Calculated properties

Calculations on Mg₂SnGeN₄ (Pc) (uniaxial strain ε = -1% along [001]) with PBEsol yield a unit-cell edge length a of 5.320 Å, a cell length b of 5.730 Å, a unit cell dimension c of 8.497 Å, a crystallographic density Dx of 4.812 g/cm^3, an average nearest-neighbour interatomic distance of 1.939 Å and a distance from magnesium to the closest atom in its first coordination shell of 2.045 Å.
Calculations on HfZr2Nb2C2N3 (Imm2) (+1.6% uniaxial strain along [100]) with PBEsol yield a unit-cell edge length a of 3.244 Å, a cell length b of 4.498 Å, a unit cell dimension c of 15.87 Å, a crystallographic density Dx of 8.792 g/cm^3, an average nearest-neighbour interatomic distance of 2.231 Å and a distance from carbon to the closest atom in its first coordination shell of 2.191 Å.
With r2SCAN, we obtain for SrTi₂SnO₆ (P4/mmm) (at 1.5 GPa) a unit-cell edge length a of 3.906 Å, a unit cell dimension c of 7.819 Å, a crystallographic density Dx of 5.541 g/cm^3, an average nearest-neighbour interatomic distance of 2.113 Å, a distance from tin to the closest atom in its first coordination shell of 2.762 Å and a longest Sn–neighbour distance in the first coordination sphere of 2.780 Å.
Calculations on FeB-type manganese monoboride (Pnma) with PBEsol yield a unit-cell edge length a of 5.365 Å, a cell length b of 2.962 Å, a unit cell dimension c of 4.073 Å, a crystallographic density Dx of 6.747 g/cm^3, an average nearest-neighbour interatomic distance of 1.969 Å and a distance from boron to the closest atom in its first coordination shell of 1.798 Å. When it is measured, a = 5.563, b = 2.977, c = 4.147 Å (300 K, diffraction, on the paper's own axes) and the density is 6.2 g/cm³ (288 K).
Calculations on BiMn₆CoO₁₂ (P1) with PBE+U yield a unit-cell edge length a of 6.521 Å, a cell length b of 6.522 Å and a unit cell dimension c of 6.559 Å.
Calculations on KScV2F10 (Pmma) with PBE+U yield a unit-cell edge length a of 7.898 Å, a cell length b of 7.492 Å and a unit cell dimension c of 6.485 Å.
Calculations on collapsed tetragonal Ca122 (under biaxial strain of -1.6% in the (110) plane) with PBEsol yield a unit-cell edge length a of 3.923 Å, a unit cell dimension c of 10.03 Å, a crystallographic density Dx of 6.492 g/cm^3, an average nearest-neighbour interatomic distance of 2.430 Å, a distance from arsenic to the closest atom in its first coordination shell of 2.274 Å and a longest As–neighbour distance in the first coordination sphere of 2.274 Å. Experiment gives unstrained CaFe2As2 (tetragonal ThCr2Si2 type, I4/mmm) a = 3.885 Å (300 K, diffraction).
With PBE, we obtain for BaReO₃ (Pm3̄m) (under biaxial strain of +1.5% in the (111) plane) a unit-cell edge length a of 4.070 Å, a crystallographic density Dx of 9.155 g/cm^3, an average nearest-neighbour interatomic distance of 2.198 Å, a distance from rhenium to the closest atom in its first coordination shell of 2.035 Å, a longest Re–neighbour distance in the first coordination sphere of 2.035 Å and a strain perpendicular to the (111) plane of -1.325 %.
With PBEsol, we obtain for Li₂TaNbO₆ (P4/m) a unit-cell edge length a of 5.363 Å, a unit cell dimension c of 3.915 Å, a crystallographic density Dx of 5.659 g/cm^3 and an average nearest-neighbour interatomic distance of 2.047 Å.
With PBEsol, we obtain for Fe₂CoNi (P6̄m2) (under biaxial strain of -1% in the (112̄0) plane) a unit-cell edge length a of 2.440 Å, a unit cell dimension c of 8.033 Å, a crystallographic density Dx of 9.111 g/cm^3, an average nearest-neighbour interatomic distance of 2.440 Å, a distance from iron to the closest atom in its first coordination shell of 2.440 Å and a longest Fe–neighbour distance in the first coordination sphere of 2.474 Å.
Calculations on AlB2-type HfB2 (P6/mmm) (-3% uniaxial strain along [0001]) with PBEsol yield a unit-cell edge length a of 3.146 Å, a unit cell dimension c of 3.346 Å, a crystallographic density Dx of 11.59 g/cm^3, an average nearest-neighbour interatomic distance of 2.034 Å, a distance from boron to the closest atom in its first coordination shell of 1.816 Å and a longest B–neighbour distance in the first coordination sphere of 1.816 Å. When unstrained HfB2 (P6/mmm) is measured, the density is 11.1 g/cm³. When unstrained HfB2 (hexagonal, P6/mmm) is measured, a = 3.141 Å.
With rev-vdW-DF2, we obtain for InGa₃N₃Sb (P3m1) a unit-cell edge length a of 3.203 Å, a unit cell dimension c of 14.37 Å, a crystallographic density Dx of 6.345 g/cm^3, an average nearest-neighbour interatomic distance of 2.090 Å, a distance from indium to the closest atom in its first coordination shell of 2.252 Å and a longest In–neighbour distance in the first coordination sphere of 2.252 Å.